When InGaAsSb in P4mm ((001) in-plane biaxial strain of +1.5%) is calculated with r²SCAN+SOC, the V/N is 26.5 A^3/atom.
We ran Stillinger-Weber (force field) on Hg2SSe in I-42d and found that its V/N is 26.6 A^3/atom.
We ran r²SCAN-L on Ba2Sc2Si2O in I4/mmm and found that its V/N is 24.5 A^3/atom.
When NaNCO in Cmcm is calculated with r²SCAN+D3(BJ), the V/N is 13.7 A^3/atom.
We ran PET-OMAD-S (machine-learned potential) on Ca6ZrSe8 in Fm-3m and found that its V/N is 26.3 A^3/atom.
When Co5PtCu6 in P-62m is calculated with EAM (force field), the V/N is 11.6 A^3/atom.
We ran PET-OMat-S (machine-learned potential) on Ti2MoNi in P4/mmm and found that its V/N is 14.7 A^3/atom.
When CsZn4BiAs2 in P4/mmm is calculated with DFT (r2SCAN), the V/N is 25.4 A^3/atom.
We ran DFT (LDA) on Ba3Lu2S6 in I4/mmm and found that its V/N is 27.4 A^3/atom.
When A15 tantalum metal is calculated with DFT (r2SCAN), the V/N is 18.6 A^3/atom. In experiments on Ta (P-421m), the volume is 18.44 Å³/atom (295 K, diffraction).
When Au2AsPO8 in C2 is calculated with AM05 (remark: doubtful: it relaxed to a cell whose proportions differ from the given one's by over 8%), the V/N is 15.0 A^3/atom.
We ran MACE-MPA-0 (machine-learned potential) on Hf2PdAl3 in R-3m and found that its V/N is 17.2 A^3/atom.